## MnNiS2 (space group Fd-3m)
LDA results
volume: 13 Å³ per atom

## niobium(III) nitride (space group Fm-3m, No. 225)
LDA results
volume: 10 Å³ per atom
expt.: volume = 10.50 Å³/atom (diffraction)

## Ni2Co3Si10 (space group Immm, No. 71), biaxially strained by +3% in the (001) plane
GGA-PBEsol results
volume: 13 Å³ per atom

## cesium calcium tribromide (space group P63/mmc, No. 194)
PBE+D3(BJ) results
volume: 37 Å³ per atom

## NiPd3Co2Fe2 (space group P2/m, No. 10), biaxially strained by +0.8% in the (001) plane
PET-OMat-S (machine-learned potential) results
volume: 13 Å³ per atom

## tetragonal lithium indate, under uniaxial strain of +2% in the [001] direction
r²SCAN results
volume: 11 Å³ per atom

## NiZnTi2O6 (space group R3)
CHGNet 0.3.0 (machine-learned potential) results
volume: 11 Å³ per atom

## CdZnCl2Br2 (space group Cm), +3% biaxial strain in the (100) plane
PBE+D3(BJ) results
volume: 26 Å³ per atom

## TaHfO4 (space group R-3m, No. 166), under uniaxial strain of -1.5% in the [0001] direction
GGA-PBE results
volume: 11 Å³ per atom

## ordered Ge0.5Si0.5O2 (space group P-3m1, No. 164), at 2 GPa
GGA-PBE results
volume: 19 Å³ per atom

## BiNiCuAg (space group F-43m, No. 216)
r²SCAN results
volume: 17 Å³ per atom

## Sn2TiSSe5 (space group P3m1, No. 156), under uniaxial strain of -1.5% in the [11-20] direction
LDA results
volume: 23 Å³ per atom

## Zr2LiScO6 (space group I-42m, No. 121)
GGA-PBEsol results
volume: 12 Å³ per atom

## ordered Sc0.6Al0.4N (space group R-3m, No. 166)
GGA-PBE results
volume: 10 Å³ per atom

## Mn2TiSnO6 (space group R3)
GGA-PBE results
volume: 11 Å³ per atom

## Ga2Ni3Ti3B (space group Amm2, No. 38), biaxially strained by -1% in the (001) plane
SevenNet-l3i5 (machine-learned potential) results
remark: doubtful: it relaxed to a cell whose proportions differ from the given one's by over 8%
volume: 13 Å³ per atom

## cubic germanium(II) sulfide (space group Fm-3m, No. 225)
GGA-PBEsol results
volume: 19 Å³ per atom
expt.: GeS (Pnma): volume = 20.48 Å³/atom (diffraction)

## ordered GaP0.375As0.625 (space group P2, No. 3)
GGA-PBEsol results
volume: 22 Å³ per atom

## NiPdLaGe2 (space group P4/nmm, No. 129)
GGA-PBE results
volume: 19 Å³ per atom

## rock-salt indium(II) telluride
r²SCAN results
volume: 30 Å³ per atom
expt.: volume = 29.22 Å³/atom (diffraction)

## Pb2AsVO6 (space group Amm2, No. 38)
GGA-PBEsol results
volume: 15 Å³ per atom

## Zn6YKP5 (space group I4mm, No. 107)
GGA-PBE results
volume: 19 Å³ per atom

## magnesium telluride (space group P63/mmc, No. 194), at 2 GPa
PET-OMAD-S (machine-learned potential) results
volume: 30 Å³ per atom
expt.: MgTe (P63mc) at ambient pressure: volume = 32.42 Å³/atom (diffraction)

## nickelskutterudite (NiAs3)
revPBE results
volume: 19 Å³ per atom

## Ag2Na3Cl5 (space group C2/m, No. 12), under uniaxial strain of -0.75% in the [001] direction
PET-OMat-S (machine-learned potential) results
volume: 23 Å³ per atom

## Hf2VN3 (space group C2/m)
PET-OMat-S (machine-learned potential) results
volume: 11 Å³ per atom

## CdNb (space group Pmma, No. 51), biaxially strained by -0.5% in the (001) plane
GGA-PBEsol results
volume: 18 Å³ per atom

## Mo2S3Se (space group P3m1), -1% uniaxial strain along [0001]
vdW-DF-cx results
volume: 18 Å³ per atom

## Ni2In-type NiFeGe, biaxially strained by +2.4% in the (11-20) plane
LDA results
remark: doubtful
volume: 11 Å³ per atom

## wurtzite aluminum monophosphide (space group P63mc, No. 186), biaxially strained by -1.2% in the (11-20) plane
MACE-MPA-0+D3(BJ) (machine-learned potential) results
volume: 20 Å³ per atom

## barium metatitanate (space group R-3, No. 148)
PET-MAD-S 1.6 (machine-learned potential) results
volume: 14 Å³ per atom
expt.: BaTiO3 (R3m): volume = 12.84 Å³/atom (diffraction)

## C2Si3 (space group C2/m, No. 12)
GGA-PBE results
volume: 12 Å³ per atom